| compound | symmetry | system | functional | volume [Å³ per atom] | experiment |
|---|---|---|---|---|---|
| bcc tantalum metal | - | - | DFT (LDA) | 17.2 | volume = 18.01 Å³/atom (diffraction) |
| w-BN | P63mc | -3.6% biaxial strain in the (10-10) plane | DFT-r2SCAN | 5.5 | unstrained BN (F-43m): volume = 5.91 Å³/atom (diffraction) |
| IrSe2 | P42/mnm | - | DFT-r2SCAN | 20.8 | IrSe2 (Pnma): volume = 19.35 Å³/atom (diffraction) |
| rock-salt NaF | Fm-3m | -1% uniaxial strain along [111] | DFT-PBE | 12.9 | unstrained NaF (Fm-3m): volume = 12.49 Å³/atom (341 K, diffraction) |
| hexagonal-diamond germanium | - | at 6 GPa | DFT-PBEsol | 21.1 | Ge (Fd-3m) at ambient pressure: volume = 22.64 Å³/atom (298 K, diffraction) |
| monoclinic NaInSe2 | C2/m, No. 12 | - | DFT-PBEsol | 23.8 | NaInSe2 (R-3m): volume = 23.79 Å³/atom (diffraction) |
| chalcopyrite AIS | - | - | PET-OMAD-S (machine-learned potential) | 23.9 | volume = 24.16 Å³/atom (diffraction) |
| Zn2SSe | P-4m2 | - | r²SCAN+D3(BJ) | 20.7 | - |
| chalcopyrite copper aluminum telluride | - | - | DFT-PBE | 28.0 | - |
| tetragonal AgPb | P4/mmm, No. 123 | - | DFT-PBE | 24.5 | - |
| B2 HfRu | Pm-3m, No. 221 | - | DFT (LDA) | 16.1 | volume = 16.77 Å³/atom (diffraction) |
| hexagonal Ni3Sn | P63/mmc, No. 194 | - | DFT-PBEsol | 12.4 | volume = 12.89 Å³/atom (diffraction) |
| hcp hafnium | - | -2% biaxial strain in the (0001) plane | DFT-PBE | 22.0 | unstrained Hf (P63/mmc): volume = 22.38 Å³/atom (diffraction) |
| rhombohedral NaNCO | R3m, No. 160 | - | PET-MAD-S 1.6 (machine-learned potential) | 13.9 | volume = 13.93 Å³/atom (diffraction) |
| alpha-Zr2N2S | - | -1.5% biaxial strain in the (0001) plane | DFT-r2SCAN | 14.3 | unstrained Zr2N2S (P-3m1): volume = 14.43 Å³/atom (diffraction) |
| tetragonal HfZrCAs | P4/mmm, No. 123 | - | DFT-r2SCAN | 16.5 | - |
| rhombohedral Mg2PI | R-3m, No. 166 | - | DFT (LDA) | 22.4 | - |
| trigonal MgZnSe2 | P3m1, No. 156 | +1% biaxial strain in the (0001) plane | DFT-PBEsol | 24.5 | - |
| Be | P63/mmc | at 4.5 GPa | PET-OMAD-S (machine-learned potential) | 7.6 | Be (P63/mmc) at ambient pressure: volume = 8.11 Å³/atom (diffraction) |
| cubic Na2Te (sodium telluride) | Fm-3m, No. 225 | - | DFT-PBE | 32.7 | volume = 32.60 Å³/atom (diffraction) |
| trigonal Al3AsSb2 | P3m1, No. 156 | +3% uniaxial strain along [0001] | LAK | 28.8 | - |
| Heusler YCu2In | Fm-3m, No. 225 | - | DFT (LDA) | 16.8 | volume = 17.98 Å³/atom (diffraction) |
| body-centered tetragonal indium | - | - | rSCAN | 26.3 | volume = 26.02 Å³/atom (diffraction) |
| tetragonal SnGeSi4 | I-4m2, No. 119 | +4.5% biaxial strain in the (001) plane | DFT-PBEsol | 23.7 | - |
| trigonal AlB2N2P | P3m1, No. 156 | -3% biaxial strain in the (0001) plane | DFT-r2SCAN | 9.1 | - |
| W3Re | P42/mmc | - | DFT-PBEsol | 15.6 | - |
| cubic Au (gold) | Fm-3m, No. 225 | at 8 GPa | SevenNet-l3i5 (machine-learned potential) | 17.2 | Au (Fm-3m) at ambient pressure: volume = 16.88 Å³/atom (293 K, diffraction) |
| zircon-type lutetium arsenate | - | - | PET-OMAD-S (machine-learned potential) | 13.1 | volume = 12.53 Å³/atom (diffraction) |
| rhombohedral Ba2SrAl3Ge3H3 | R3, No. 146 | - | PET-OMAD-S (machine-learned potential) | 20.1 | - |
| tetragonal TaIr2Al | P4/mmm, No. 123 | - | MACE-MPA-0 (machine-learned potential) | 14.9 | - |
| cubic LaIr2 | Fd-3m, No. 227 | - | vdW-DF2 | 20.8 | volume = 18.92 Å³/atom (diffraction) |
| rocksalt strontia | - | - | PET-OMat-S (machine-learned potential) | 17.6 | volume = 17.19 Å³/atom (298 K, diffraction) |